## hafnium titanium carbide HfTiC (R3m)
r2SCAN meta-GGA results
average volume per atom: 14.7 Å^3/atom

## reidite (ZrSiO4) (I41/a)
BLYP results
average volume per atom: 10.4 Å^3/atom
measured: volume 9.81 Å³/atom (diffraction)

## hcp Ru (P6$_{3}$/mmc)
DFT (PBE) results
average volume per atom: 13.8 Å^3/atom
measured: volume 13.55 Å³/atom (diffraction)

## rhombohedral GeTe, -1.2% (0001) biaxial strain
PET-OMAD-S (machine-learned potential) results
average volume per atom: 25.8 Å^3/atom
measured: unstrained GeTe (Fm-3m): volume 27.16 Å³/atom (diffraction)

## AlAg intermetallic (P4/nmm)
DFT-LDA results
average volume per atom: 15.8 Å^3/atom
measured: AlAg (R-3m): volume 17.18 Å³/atom (diffraction)

## rock-salt TiC (Fm-3m), -0.8% biaxial strain in the (001) plane
GFN1-xTB (tight binding) results
average volume per atom: 9.7 Å^3/atom
measured: unstrained TiC (Fm-3m): volume 10.13 Å³/atom (diffraction)

## NbMoCN (P3m1)
AM05 results
average volume per atom: 10.5 Å^3/atom

## zinc blende ZnTe
DFT (PBE) results
average volume per atom: 29.5 Å^3/atom
measured: volume 28.22 Å³/atom (diffraction)

## wurtzite BP, 1.5 GPa
vdW-DF-cx results
average volume per atom: 11.8 Å^3/atom
measured: BP (F-43m) at ambient pressure: volume 11.68 Å³/atom (diffraction)

## indium gallium aluminum phosphide InGaAlP$_{3}$ (P3m1)
r2SCAN+D3(BJ) results
average volume per atom: 21.9 Å^3/atom

## zinc-blende InP (F-43m), at 3 GPa
Vashishta (force field) results
average volume per atom: 24.3 Å^3/atom
measured: InP (F-43m) at ambient pressure: volume 25.03 Å³/atom (diffraction)

## sodium magnesium arsenide NaMgAs (P4/nmm)
DFT-LDA results
average volume per atom: 21.8 Å^3/atom
measured: volume 23.26 Å³/atom (diffraction)

## diamond-cubic Ge (Fd-3m), at 1.5 GPa
MS2 results
average volume per atom: 22.4 Å^3/atom
measured: Ge (Fd-3m) at ambient pressure: volume 22.63 Å³/atom (298 K, diffraction)

## cubic AlP
GFN1-xTB (tight binding) results
average volume per atom: 21.5 Å^3/atom

## CuAu-ordered InGaP$_{2}$ (P$\bar{4}$m2), -2% (001) biaxial strain
DFT-LDA results
average volume per atom: 21.9 Å^3/atom

## zinc blende CdSe
DFT (PBEsol) results
average volume per atom: 28.2 Å^3/atom
measured: CdSe (P63mc): volume 28.05 Å³/atom (diffraction)

## Ag3Pd (Pm-3m)
DFT (PBE) results
average volume per atom: 17.1 Å^3/atom

## elpasolite K$_{2}$NaAlF$_{6}$
CHGNet 0.3.0 (machine-learned potential) results
average volume per atom: 14.0 Å^3/atom
measured: volume 13.36 Å³/atom (diffraction)

## zinc-blende CdS (F-43m), -2.4% biaxial strain in the (001) plane
Stillinger-Weber (force field) results
average volume per atom: 24.0 Å^3/atom
measured: unstrained CdS (F-43m): volume 24.81 Å³/atom (diffraction)

## zinc blende SnGe, -0.8% (001) biaxial strain
r2SCAN+D3(BJ) results
average volume per atom: 28.0 Å^3/atom

## bcc Cr, 2 GPa
DFT (PBEsol) results
average volume per atom: 11.0 Å^3/atom
measured: Cr (Im-3m) at ambient pressure: volume 11.99 Å³/atom (diffraction)

## KO3Br (R3m), +3.6% biaxial strain in the (0001) plane
DFT (PBEsol) results
average volume per atom: 17.2 Å^3/atom
measured: unstrained KO3Br (R3m): volume 16.95 Å³/atom (diffraction)

## RhIrAl$_{2}$ intermetallic (P4/mmm)
DFT-LDA results
average volume per atom: 13.0 Å^3/atom

## zinc-blende AlAs (F-43m), +0.5% uniaxial strain along [111]
PET-OMat-S (machine-learned potential) results
average volume per atom: 23.6 Å^3/atom
measured: unstrained AlAs (F-43m): volume 22.67 Å³/atom (diffraction)